Computed values

Crystal, Symmetry, Case, experimental value, Theory, Remark, Result
Nb4C2SiSn, "P-6m2, no. 187", "neutral Si-on-Sn antisite defect (Si_Sn), 32-atom cell", -, r2SCAN+SOC, -, density of states within about 0.4 eV of the Fermi level 0.445 states/eV per atom
V5Ba5O14, "P-3m1, no. 164", "Hf incorporated on the vanadium sublattice (Hf_V) (site 2 of 3), 1 in 5", -, r2SCAN, doubtful, density of states within about 0.4 eV of the Fermi level 0.293 states/eV per atom; spin polarisation near the Fermi level 20.85 %; net spin moment of the cell 3.172 μB; largest spin moment on one atom 1.828 μB
Mo8W, "I4/mmm, no. 139", -, -, PBEsol, -, density of states within about 0.4 eV of the Fermi level 0.632 states/eV per atom
TlKSe2, "I4/mcm, no. 140", -, -, r2SCAN, -, shear modulus (Hill average) 12.95 GPa; Young's modulus (Hill average) 32.53 GPa; elastic constant C11 38.47 GPa; elastic constant C12 12.30 GPa; elastic constant C13 8.49 GPa; elastic constant C33 68.79 GPa
Zr2C, P-3m1, "neutral C vacancy, 27-atom cell", -, r2SCAN, -, density of states within about 0.4 eV of the Fermi level 0.794 states/eV per atom
ZnMg2N2, "C2/m, no. 12", -, -, HSE06, -, theoretical widest gap near the Fermi level 1.709 eV; theoretical gap between filled and empty levels 1.709 eV
CsVN2, Fd-3m, -, -, MACE-MPA-0 (machine-learned potential), -, bulk modulus 101 GPa
Zn4Hg2Cd2Se5S3, "Pm, no. 6", -, -, PBEsol, -, volume 24.1 Å³ per atom
NbSe2I2, "C2/m, no. 12", "atomically thin sheet, 2 layers", -, TASK, -, theoretical smallest direct gap 1.643 eV
BaRh6Ge4, P-6m2, "neutral B interstitial, 33-atom cell, from the pure elements", -, r2SCAN+SOC, doubtful: it includes the strain energy of another functional's geometry, formation energy 0.80 eV
Sn2Se3Te, Pmn21, "sheet, 2 layers", -, HSE06+D3(BJ), -, cleavage energy 0.57 J/m²
Cs4Ti3S14, C2/c, "Hf substituting for Ti (8-fold site), 1 in 6", -, r2SCAN, -, lattice constant a 21.75 Å; lattice constant b 8.523 Å; lattice constant c 14.04 Å; mean distance from the doped site to its 8 nearest neighbours 2.609 Å; change in volume per atom 0.913 %
Ti8AlC4, C2/m, "neutral Al-on-C antisite, 26-atom cell", -, r2SCAN, -, mean outward shift of the defect site's first shell of neighbours 0.282 Å; largest shift of a host atom 0.687 Å
Pb8SSe3Te4, R-3m, "Sb substituting for Se, 1 in 6", -, PBEsol, -, theoretical gap between filled and empty levels 0.000 eV
TaZr3Si2, "Fmm2, no. 42", "(110) facet, 6.8 Å film", -, r2SCAN, -, surface energy 2.34 J/m²
NpSeO5, "P21/m, no. 11", "atomically thin sheet, 1 layer", -, rVV10, doubtful, theoretical band gap 0.36 eV
Pt2GdSi2, "P4/nmm, no. 129", "(100) facet, 4.2 Å film", -, HSEsol, -, density of states within about 0.2 eV of the Fermi level 0.387 states/eV per atom; spin polarisation near the Fermi level -13.54 %; largest spin moment on one atom 7.093 μB
LaSrO, "P-1, no. 2", -, -, HSE06, -, density of states within about 0.4 eV of the Fermi level 0.679 states/eV per atom
Ga2Zn2SrBa2, "R-3m, no. 166", "neutral Ba-on-Sr antisite defect (Ba_Sr), 28-atom cell, from the pure elements", -, PET-OMAD-S (machine-learned potential), -, formation energy 0.24 eV
ordered Zr0.5Ti0.5O2, "I41md, no. 109", "(110) facet, 4.7 Å film", "bulk Zr0.5Ti0.5O2 (alloy, Pbcn): band gap 3.65 eV (diffuse reflectance at room temperature)", HSEsol, -, theoretical band gap 5.44 eV
ScSbSe2Te, -, "S incorporated on the Te sublattice (S_Te) (next to 3 Sb) in a sheet, 1 in 6", -, HSE12s, doubtful, ionization potential 5.27 eV
In3Rh4Mg, "I4/mmm, no. 139", -, -, SevenNet-0 (machine-learned potential), -, bulk modulus 151 GPa
ULi2N2, "P-3m1, no. 164", "(11-20) facet, 3.4 Å film", -, r2SCAN, -, largest spin moment on one atom 1.345 μB
Ti3GeO8, "P-4m2, no. 115", "Ta incorporated on the Ti sublattice (Ta_Ti) (site 1 of 2), 1 in 12", -, OFR2, "doubtful: the moment doesn't fit the electron count, so bands are partly filled on this k-mesh", net spin moment of the cell 0.553 μB; largest spin moment on one atom 0.080 μB
SrWO4 (strontium tungstate), "Cmc21, no. 36", "(010) facet, 14.5 Å film", -, PBEsol, -, surface energy 0.35 J/m²
Al4GaInSe6, "Cm, no. 8", -, -, PBEsol, doubtful: it includes the strain energy of another functional's geometry, formation energy -0.61 eV per atom
hexagonal delafossite YCuO2, -, "manganese substituting for yttrium, 1/8 substitution", -, PBEsol, -, net spin moment of the cell 4 μB; largest spin moment on one atom 3.442 μB
TiTa3C4, -, "slab cut parallel to the (11-20) plane, about 8 Å thick ({110} on the underlying cubic axes), with Nb for the outermost Ta", -, HSE06, -, density of states within about 0.2 eV of the Fermi level 0.237 states/eV per atom
1T-titanium diselenide, -, "vanadium incorporated on the Ti sublattice, 1 in 9", -, rVV10, -, density of states within about 0.4 eV of the Fermi level 0.426 states/eV per atom; spin polarisation near the Fermi level 21.97 %; net spin moment of the cell 1.315 μB; largest spin moment on one atom 1.199 μB
LaBi3, I4/mmm, -, -, LDA, doubtful: it includes the strain energy of another functional's geometry, formation energy -0.55 eV per atom
Sc6AlN7, C2/m, -, -, r2SCAN, doubtful, mean electron effective mass 0.28 electron masses
InCu2LaGe, "P4/nmm, no. 129", "(100) facet, 6.4 Å film", -, r2SCAN, -, mean distance to the nearest neighbour 2.593 Å; distance between the film's outermost nuclei 4.429 Å; shortest distance between two atoms 2.333 Å